We ran r2SCAN meta-GGA on ordered Mg₂Ta₀.₅Nb₀.₅N₃ in Cm, monoclinic ((100) biaxial strain, ε = +2.4%) and found that its a-axis lattice constant is 5.829 Å, its cell parameter along the b axis is 10.37 Å, its unit cell dimension c is 5.366 Å, its density ρ is 4.660 g/cm³, its average nearest-neighbour interatomic distance is 1.983 Å and its minimum first-shell coordination distance d_min of Mg is 2.085 Å. When yttrium gallium selenide (Y₂Ga₂Se) in C2/m, monoclinic is calculated with r2SCAN meta-GGA, the a-axis lattice constant is 7.119 Å, the cell parameter along the b axis is 4.111 Å, the unit cell dimension c is 7.988 Å, the density ρ is 5.895 g/cm³, the average nearest-neighbour interatomic distance is 2.750 Å and the average distance from Ga to its 3 nearest neighbors is 2.449 Å. We ran DFT (PBEsol) on AuGeTe₄ in C2/m, monoclinic ((010) biaxial strain, ε = +1.2%) and found that its a-axis lattice constant is 12.78 Å, its cell parameter along the b axis is 4.123 Å, its unit cell dimension c is 7.170 Å, its density ρ is 8.230 g/cm³, its average nearest-neighbour interatomic distance is 2.822 Å and its minimum first-shell coordination distance d_min of Te is 2.785 Å. We ran r2SCAN meta-GGA on Na3H2F in Immm (at 1.5 GPa) and found that its a-axis lattice constant is 3.288 Å, its cell parameter along the b axis is 4.639 Å, its unit cell dimension c is 9.878 Å, its density ρ is 1.983 g/cm³, its average nearest-neighbour interatomic distance is 2.310 Å and its average distance from the Na site to its 6 nearest neighbors is 2.324 Å. When Co2FeAl in Fm-3m (+0.75% uniaxial strain along [111]) is calculated with r2SCAN meta-GGA, the a-axis lattice constant is 5.668 Å, the density ρ is 7.322 g/cm³, the average nearest-neighbour interatomic distance is 2.449 Å, the minimum first-shell coordination distance d_min of Al is 2.450 Å, the longest Al–neighbour distance in the first coordination sphere is 2.468 Å and the mean lateral strain ε_lat is -0.143 %. In experiments on unstrained Co2FeAl (Fm-3m), a = 5.73 Å (bulk). We ran r2SCAN meta-GGA on TiAg2 in P4/nmm and found that its a-axis lattice constant is 2.932 Å, its unit cell dimension c is 11.98 Å, its density ρ is 8.496 g/cm³ and its average nearest-neighbour interatomic distance is 2.856 Å. When Al₂NaS₃I in Cm, monoclinic ((001) biaxial strain, ε = -0.75%) is calculated with r2SCAN meta-GGA, the a-axis lattice constant is 12.40 Å, the cell parameter along the b axis is 3.725 Å, the unit cell dimension c is 8.014 Å, the density ρ is 2.707 g/cm³, the average nearest-neighbour interatomic distance is 2.358 Å and the minimum first-shell coordination distance d_min of Na is 2.736 Å. We ran DFT (PBEsol) on samarium thallium selenide (SmTlSe₂) in R3̄m, rhombohedral and found that its a-axis lattice constant is 4.238 Å, its unit cell dimension c is 22.21 Å, its density ρ is 7.395 g/cm³ and its average nearest-neighbour interatomic distance is 2.992 Å. Experimentally, it has a = 4.27, c = 23.1 Å (α-NaFeO2 type). Experimentally, SmTlSe2 (monoclinic) has a density of 6.94 g/cm³ (X-ray). We ran r2SCAN meta-GGA on TaNbMo2C2 in P3m1 and found that its a-axis lattice constant is 3.099 Å, its unit cell dimension c is 9.514 Å, its density ρ is 10.28 g/cm³ and its average nearest-neighbour interatomic distance is 2.141 Å. We ran r2SCAN meta-GGA on barium lanthanum iron oxide (BaLaFeO₄) in I4mm, tetragonal and found that its a-axis lattice constant is 3.913 Å, its unit cell dimension c is 13.49 Å, its density ρ is 6.371 g/cm³ and its average nearest-neighbour interatomic distance is 2.138 Å. When Sc2GeTe in P63/mmc (+1.2% uniaxial strain along [11-20]) is calculated with r2SCAN meta-GGA, the a-axis lattice constant is 4.023 Å, the unit cell dimension c is 13.34 Å, the density ρ is 5.117 g/cm³, the average nearest-neighbour interatomic distance is 2.797 Å, the minimum first-shell coordination distance d_min of Sc is 2.730 Å and the longest Sc–neighbour distance in the first coordination sphere is 3.010 Å. When In2Ge2O7 in C2/m (at 12 GPa) is calculated with r2SCAN meta-GGA, the a-axis lattice constant is 6.606 Å, the cell parameter along the b axis is 8.405 Å, the unit cell dimension c is 4.841 Å, the density ρ is 6.122 g/cm³, the average nearest-neighbour interatomic distance is 1.788 Å and the average distance from the In site to its 6 nearest neighbors is 2.129 Å. In the lab, In2Ge2O7 (C2/m) shows a = 6.647, b = 8.773, c = 4.918 Å (300 K, X-ray diffraction, on the paper's own axes). When Zn₂MgSe₂Te in Cm, monoclinic is calculated with DFT (PBEsol), the a-axis lattice constant is 13.75 Å, the cell parameter along the b axis is 4.163 Å, the unit cell dimension c is 5.901 Å, the density ρ is 4.785 g/cm³, the average nearest-neighbour interatomic distance is 2.492 Å and the average distance from Zn to its 4 nearest neighbors is 2.517 Å. When ordered Ag₂ZnSiSe₁.₅S₂.₅ in P1, triclinic (uniaxial [100] strain of +4.5%) is calculated with r2SCAN meta-GGA, the a-axis lattice constant is 6.795 Å, the cell parameter along the b axis is 6.648 Å, the unit cell dimension c is 7.930 Å, the density ρ is 4.708 g/cm³, the average nearest-neighbour interatomic distance is 2.302 Å and the minimum first-shell coordination distance d_min of Ag is 2.543 Å. We ran r2SCAN meta-GGA on Si in P21/m (at 2 GPa) and found that its a-axis lattice constant is 6.094 Å, its cell parameter along the b axis is 3.819 Å, its unit cell dimension c is 9.019 Å, its density ρ is 2.302 g/cm³, its average nearest-neighbour interatomic distance is 2.320 Å and its minimum first-shell coordination distance d_min of Si is 2.269 Å. Experimentally, Si (phase not stated) at ambient pressure has a density of 2.33 g/cm³ (p+ diffused layer). We ran r2SCAN meta-GGA on Ga2AlNP2 in P3m1 and found that its a-axis lattice constant is 3.652 Å, its unit cell dimension c is 8.903 Å, its density ρ is 3.914 g/cm³, its average nearest-neighbour interatomic distance is 2.135 Å, its minimum first-shell coordination distance d_min of P is 2.285 Å and its longest P–neighbour distance in the first coordination sphere is 2.335 Å. We ran r2SCAN meta-GGA on Mg₂GeSe₄ in Fd3̄m, cubic (under 3 GPa pressure) and found that its a-axis lattice constant is 10.73 Å, its density ρ is 4.702 g/cm³, its average nearest-neighbour interatomic distance is 2.456 Å, its minimum first-shell coordination distance d_min of Ge is 2.377 Å, its longest Ge–neighbour distance in the first coordination sphere is 2.377 Å and its volume change is -4.341 %. We ran r2SCAN meta-GGA on CsWBr₆ (cesium hexabromotungstate(V)) in R3̄m, rhombohedral ((0001) biaxial strain, ε = +3%) and found that its a-axis lattice constant is 10.55 Å, its unit cell dimension c is 9.148 Å, its density ρ is 4.497 g/cm³, its average nearest-neighbour interatomic distance is 2.651 Å, its minimum first-shell coordination distance d_min of W is 2.495 Å and its longest W–neighbour distance in the first coordination sphere is 2.495 Å. We ran r2SCAN meta-GGA on ordered Hg₀.₂₅Mg₀.₇₅Te in Amm2, orthorhombic (uniaxial [001] strain of +2%) and found that its a-axis lattice constant is 4.571 Å, its cell parameter along the b axis is 9.110 Å, its unit cell dimension c is 13.19 Å, its density ρ is 4.739 g/cm³, its average nearest-neighbour interatomic distance is 2.808 Å and its minimum first-shell coordination distance d_min of Hg is 2.849 Å. When AuS (gold monosulfide) in C2/m, monoclinic ((100) biaxial strain, ε = -2.25%) is calculated with HSE06+D3, the a-axis lattice constant is 8.636 Å, the cell parameter along the b axis is 3.421 Å, the unit cell dimension c is 6.165 Å, the density ρ is 8.544 g/cm³, the average nearest-neighbour interatomic distance is 2.304 Å and the minimum first-shell coordination distance d_min of Au is 2.292 Å. We ran r2SCAN meta-GGA on GaN (gallium nitride) in R3m, rhombohedral ((0001) biaxial strain, ε = +1.6%) and found that its a-axis lattice constant is 3.232 Å, its unit cell dimension c is 38.65 Å, its density ρ is 5.964 g/cm³, its average nearest-neighbour interatomic distance is 1.953 Å, its minimum first-shell coordination distance d_min of Ga is 1.952 Å and its longest Ga–neighbour distance in the first coordination sphere is 1.968 Å. Experiment gives unstrained GaN (zincblende, wurtzite) a density of 6.1 g/cm³ (300 K). We ran r2SCAN meta-GGA on lithium mercury aluminum selenide (LiHg₂AlSe₄) in I4̄, tetragonal and found that its a-axis lattice constant is 5.906 Å, its unit cell dimension c is 11.91 Å, its density ρ is 6.003 g/cm³, its average nearest-neighbour interatomic distance is 2.485 Å, its minimum first-shell coordination distance d_min of Se is 2.400 Å and its longest Se–neighbour distance in the first coordination sphere is 2.688 Å. When Fe₂Pd₃Ni intermetallic in C2/m, monoclinic is calculated with DFT (PBEsol), the a-axis lattice constant is 8.230 Å, the cell parameter along the b axis is 3.773 Å, the unit cell dimension c is 5.258 Å, the density ρ is 10.39 g/cm³, the average nearest-neighbour interatomic distance is 2.606 Å and the interaxial angle β in the conventional cell is 106.5 degrees. When GeSe₂ (germanium diselenide) in I4̄2d, tetragonal ((110) biaxial strain, ε = -3%) is calculated with r2SCAN meta-GGA, the a-axis lattice constant is 5.968 Å, the unit cell dimension c is 9.245 Å, the density ρ is 4.660 g/cm³, the average nearest-neighbour interatomic distance is 2.362 Å, the minimum first-shell coordination distance d_min of Ge is 2.362 Å and the longest Ge–neighbour distance in the first coordination sphere is 2.368 Å. When unstrained GeSe2 (I-42d) is measured, a = 5.731, c = 9.691 Å (powder X-ray diffraction). When unstrained GeSe2 (layered, α-GeS2 type, P21/c) is measured, the density is 4.39 g/cm³. We ran HSE06 hybrid DFT on NaMg4Sb3 in P4/mmm (at 2 GPa) and found that its a-axis lattice constant is 4.561 Å, its unit cell dimension c is 10.58 Å, its density ρ is 3.664 g/cm³, its average nearest-neighbour interatomic distance is 2.922 Å and its average distance from the Na site to its 20 nearest neighbors is 4.061 Å. We ran r2SCAN meta-GGA on scandium zirconium germanide (ScZrGe) in P4/nmm, tetragonal and found that its a-axis lattice constant is 4.070 Å, its unit cell dimension c is 7.552 Å, its density ρ is 5.542 g/cm³ and its average nearest-neighbour interatomic distance is 2.835 Å. We ran r2SCAN meta-GGA on ordered Ta₀.₅Nb₀.₅W₀.₅Mo₀.₅ in I4/mmm, tetragonal ((001) biaxial strain, ε = -1.5%) and found that its a-axis lattice constant is 4.487 Å, its unit cell dimension c is 13.07 Å, its density ρ is 13.97 g/cm³, its average nearest-neighbour interatomic distance is 2.770 Å, its minimum first-shell coordination distance d_min of W is 2.776 Å and its longest W–neighbour distance in the first coordination sphere is 2.786 Å. Experiment gives unstrained Ta0.5Nb0.5W0.5Mo0.5 (bcc, Im-3m) a density of 13.75 g/cm³ (as-cast, near-equiatomic). We ran r2SCAN meta-GGA on Ruddlesden-Popper ZrBa₂O₄ in I4/mmm, tetragonal (under 3 GPa pressure) and found that its a-axis lattice constant is 4.163 Å, its unit cell dimension c is 13.36 Å, its density ρ is 6.166 g/cm³, its average nearest-neighbour interatomic distance is 2.237 Å, its minimum first-shell coordination distance d_min of Zr is 2.082 Å and its longest Zr–neighbour distance in the first coordination sphere is 2.112 Å. In experiments on ZrBa2O4 (I4/mmm) at ambient pressure, a = 4.205, c = 13.587 Å (diffraction). We ran r2SCAN meta-GGA on rubidium calcium chloride (RbCa₂Cl₅) in Immm, orthorhombic (under 4.5 GPa pressure) and found that its a-axis lattice constant is 4.010 Å, its cell parameter along the b axis is 6.824 Å, its unit cell dimension c is 14.07 Å, its density ρ is 2.957 g/cm³, its average nearest-neighbour interatomic distance is 2.771 Å and its minimum first-shell coordination distance d_min of Rb is 3.349 Å. When hcp Au in P63/mmc is calculated with r2SCAN meta-GGA, the a-axis lattice constant is 2.886 Å, the density ρ is 18.62 g/cm³, the average nearest-neighbour interatomic distance is 2.886 Å, the minimum first-shell coordination distance d_min of Au is 2.886 Å and the longest Au–neighbour distance in the first coordination sphere is 2.951 Å. In experiments on it, a = 2.9, c = 4.88 Å (diffraction). In experiments on Au (native gold, Fm-3m), the density is 19.3 g/cm³. We ran HSE06 hybrid DFT on ordered In₀.₈Al₀.₂P₀.₆Sb₀.₄ in Imm2, orthorhombic and found that its a-axis lattice constant is 4.281 Å, its cell parameter along the b axis is 4.308 Å, its unit cell dimension c is 30.37 Å, its density ρ is 4.879 g/cm³, its average nearest-neighbour interatomic distance is 2.600 Å and its minimum first-shell coordination distance d_min of Sb is 2.644 Å. We ran r2SCAN meta-GGA on NaCl-type indium monotelluride and found that its a-axis lattice constant is 6.230 Å, its density ρ is 6.659 g/cm³, its average nearest-neighbour interatomic distance is 3.115 Å and its average distance from Te to its 6 nearest neighbors is 3.115 Å. Measurements on it find a = 6.177 Å (298 K). Measurements on InTe (tetragonal, I4/mcm) find a density of 6.29 g/cm³.